Calculated properties

rev-vdW-DF2 run on Pb2 S2 Se1 Sn1 (space group P-3m1) finished: formation energy = -0.6 eV/atom
GGA-PBE run on Al3 As1 Sb2 (space group I-4m2) finished: formation energy = -0.2 eV/atom
GGA-PBE run on Nb1 Ru3 Ta2 (space group P4/mmm) (remark: doubtful: it includes the strain energy of another functional's geometry) finished: formation energy = -0.3 eV/atom
r²SCAN run on B1 Mo1 Si1 W1 (space group P3m1) finished: formation energy = -0.1 eV/atom
r²SCAN run on TaSbS2 (space group P-6m2) finished: formation energy = -0.9 eV/atom
LDA run on PtCu2 (space group I4/mmm) (remark: doubtful: it includes the strain energy of another functional's geometry) finished: formation energy = -0.1 eV/atom
WC run on F1 O3 Rb1 (space group R3m) finished: formation energy = -0.5 eV/atom
PET-OMAD-S (machine-learned potential) run on C2 Hf1 Nb1 (space group P-6m2) finished: formation energy = -0.2 eV/atom
PET-MAD-S 1.6 (machine-learned potential) run on Zr2RuN (space group P63/mmc) finished: formation energy = -1.1 eV/atom
GGA-PBEsol run on N2 Sc1 Y1 (space group P4/nmm) finished: formation energy = -1.9 eV/atom
GGA-PBEsol run on rubidium indium diselenide (space group R-3m) finished: formation energy = -0.8 eV/atom
LDA run on PdPtSn2 (space group P-3m1) (remark: doubtful: it includes the strain energy of another functional's geometry) finished: formation energy = -0.5 eV/atom
PET-OMat-S (machine-learned potential) run on half-Heusler TiNiGe finished: formation energy = -0.7 eV/atom
GGA-PBEsol run on Ga2CS (space group P63/mmc) finished: formation energy = 0.3 eV/atom
GGA-PBEsol run on AlRhCu6 (space group P-6m2) finished: formation energy = -0.1 eV/atom
WC run on Ge1 N1 Na1 O1 (space group R3m) finished: formation energy = -0.1 eV/atom
LDA run on Al1 Ru1 Ti2 (space group P4/mmm) finished: formation energy = -0.5 eV/atom
SevenNet-0 (machine-learned potential) run on C2 Hf1 Mo1 V1 (space group R3m) finished: formation energy = -0.5 eV/atom
GGA-PBEsol run on Ba1 Mg2 P2 (space group P-3m1) finished: formation energy = -1.0 eV/atom
GGA-PBE run on C1 N2 Nb2 W1 (space group P3m1) finished: formation energy = -0.8 eV/atom
r²SCAN run on Ag1 N1 Zn1 (space group F-43m) finished: formation energy = 0.7 eV/atom
GGA-PBEsol run on Al1 As3 B1 Ga1 (space group P3m1) finished: formation energy = -0.1 eV/atom
GGA-PBE run on Au1 Pd1 Sb1 Si1 (space group P3m1) finished: formation energy = -0.1 eV/atom
r²SCAN run on HfSnO4 (space group I41/amd) finished: formation energy = -2.6 eV/atom
r²SCAN run on Al3 N1 P2 (space group Cmc2_1) (remark: doubtful: it includes the strain energy of another functional's geometry) finished: formation energy = -0.9 eV/atom
GGA-PBEsol run on Pt7Cu (space group Fm-3m) finished: formation energy = -0.1 eV/atom
r²SCAN run on Au5 Sn1 (space group F-43m) finished: formation energy = 0.1 eV/atom; vs experiment: Au5 Sn1 (ζ′, hcp, R32): formation enthalpy = -34.8 kJ/mol, or -0.0601 eV/atom
GGA-PBEsol run on Cd2 P2 Sr1 (space group P-3m1) finished: formation energy = -0.6 eV/atom
PW91 run on Al2 Rh1 Ti1 (space group P4/mmm) finished: formation energy = -0.6 eV/atom
SevenNet-0 (machine-learned potential) run on AlB2-type magnesium diboride (space group P6/mmm) finished: formation energy = -0.2 eV/atom; vs experiment: formation enthalpy = -55.66 kJ/mol (calorimetry)
LDA run on HfZr2N3 (space group I4/mmm) finished: formation energy = -2.2 eV/atom
GGA-PBE run on Cu1 Ru1 Ti1 W1 (space group P4mm) (remark: doubtful: it includes the strain energy of another functional's geometry) finished: formation energy = -0.1 eV/atom